Simulation summary

We ran DFT-r2SCAN on the (102) surface of Ta2Ru4ZnSn (space group I41/amd) and found that its surface energy γ is 2.5 J m⁻². We ran TASK on SnGeO3 (space group R-3) and found that its calculated E_g^dir − E_g (TASK) is 0.49 eV. When rock-salt ScSb (space group Fm-3m) (spin-orbit: if heavy) is calculated with the Boltzmann equation for a metal (on r2SCAN's electron-phonon coupling, with PBEsol's spin-orbit correction), the phonon contribution to the electrical resistivity at 300 K at the r2SCAN level, with any spin-orbit coupling (SOC) correction included is 17.91 μΩ-cm, the electrical resistivity due to phonon scattering at 300 K in the direction of highest conductivity (r²SCAN plus any spin-orbit coupling correction) is 17.91 μΩ-cm, the r2SCAN electrical resistivity anisotropy ratio (max/min, including any SOC correction) is 1.00, the electron mean free path λ at 300 K (r2SCAN, with any SOC correction) is 28.2 nm, the electron Drude lifetime τ_D at T = 300 K from r2SCAN, with spin–orbit correction if any is 41.0 fs and the ρ(300 K) for 8 nm × 8 nm wire (r2SCAN, SOC-corrected where applicable) is 65.5 μΩ-cm. When Lu₂BC₂ (space group I4/mmm) is calculated with DFT-PBEsol, the rigidity modulus is 67 GPa and the Young modulus is 172 GPa. We ran r2SCAN+U on MnTi₂GeO₆ (space group R3) and found that its magnetic moment per atom is 0.0 μB per atom. We ran DFT-r2SCAN on B2 NiGa (space group Pm3̄m) and found that its V/N is 12 A^3/atom. When NiGa (Pm-3m) is measured, the volume is 12.02 Å³/atom (diffraction). When the (01-18) surface of HfTaCN (space group R-3m) is calculated with DFT-r2SCAN, the surface energy γ is 1.6 J m⁻². We ran DFT-r2SCAN on KHg₂AlTe₄ (space group P3₁21) and found that its V/N is 36 A^3/atom. We ran DFT-HSE06 on Li₂ZnSnTe₄ (space group I4̄) and found that its calculated energy band gap is 1.8 eV. We ran DFT-r2SCAN on yttrium orthoaluminate (space group P6₃cm) and found that its magnetic moment per atom is 0.0 μB per atom. When CoCu3 (space group P-6m2) (double counting: fixed, bands: r2scan, kelvin: 600) is calculated with r2SCAN+DMFT at 600 K with a fixed double counting, paramagnetic, with an assumed rate for phonons (remark: with mostly assumed scattering), the DMFT resistivity at 600 K is 31 μΩ-cm. When Hf₂Ge₃ (space group Pmmn) is calculated with r2SCAN+rVV10, the ω_p (E ∥ a) is 4.55 eV, the ħω_p,b is 4.59 eV, the c-axis plasma frequency is 2.84 eV and the highest Drude plasma frequency along any direction is 4.59 eV. We ran DFT-r2SCAN on Pd4ZnAl3 (space group P4/mmm) and found that its plasma frequency anisotropy ω_p,mid/ω_p,max along the principal axes is 1, its planar-surface α_s is 24 %, its luminous transmittance in daylight (10 nm film) is 65 %, its −ε_1/ε_2 at 800 nm is 5.88, its 800 nm reflectivity is 93 % and its difference in %R between polarizations (λ = 800 nm) is 2 points. When Ta₃MnFe₈Al₄ (space group Pm3̄m) is calculated with DFT-r2SCAN, the magnetic moment per atom is 0.0 μB per atom. We ran the RPA on the rivals' mixture (on r2SCAN's orbitals) on Al₃SiCN₃ (space group P3m1) and found that its RPA energy with respect to decomposition products is 25 meV per atom. When MgMn2F6 (space group R3) is calculated with r2SCAN+U, the maximum magnetic moment on an individual atom is 4.27 μB, the spontaneous magnetization is 0.00 T and the ferromagnetic stabilization energy relative to the lowest competing magnetic order is -16 meV per magnetic atom. We ran PBE0 on Cs₂Er₂WO₄(AsO₄)₂ (space group P2₁2₁2₁) (remark: 4f levels left out) and found that its calculated minimum direct band gap is 6.81 eV. We ran r2SCAN+rVV10 on cubic ZrPt₃ and found that its incompressibility is 251 GPa. We ran evGW0 on SrCd2As2 (space group P-3m1) and found that its calculated energy band gap is 1.0 eV. We ran DFT-HSE06 on CsSrI3 (space group Cmcm) and found that its calculated minimum direct band gap is 4.91 eV. We ran DFT-r2SCAN on the (0001) surface of FeCoAl (space group P3m1) and found that its surface energy γ is 2.3 J m⁻². We ran Boltzmann equation in r2SCAN+U, with V's mass set to 112.4 on Fe₂VF₆ (space group P4₂/mnm) (temperature: 300, grain: 50, mass of: V, mass: 112.4) (remark: without scattering by spins) and found that its b-axis lattice thermal conductivity κ_l at T = 300 K from Boltzmann transport theory in r2SCAN+U, with one element assigned a different mass is 6.95 W/m-K, its κ_L along c at 300 K (r2SCAN+U BTE, modified mass for one element) is 8.72 W/m-K and its κ_l,avg (grain size 50 nm, T = 300 K, BTE/r2SCAN+U, mass of one species changed) is 4.63 W/m-K. When CuCd3AlTe5 (space group P1) (bands: hse06, direction: fastest, kelvin: 300, field: 100, length: 50) is calculated with ensemble Monte Carlo (on r2SCAN's valleys corrected by HSE06), the electron v_avg from x = 0 to 50 nm under an applied field of 100 kV/cm is 3.89 10⁷ cm/s and the electron mobility parallel to the electric field (Monte Carlo) is 1400 cm2/V·s. When the (101̄0) surface of ordered CsW₃Br₁.₅Cl₅.₅ (space group P31c) is calculated with DFT-r2SCAN, the surface energy γ is 0.1 J m⁻².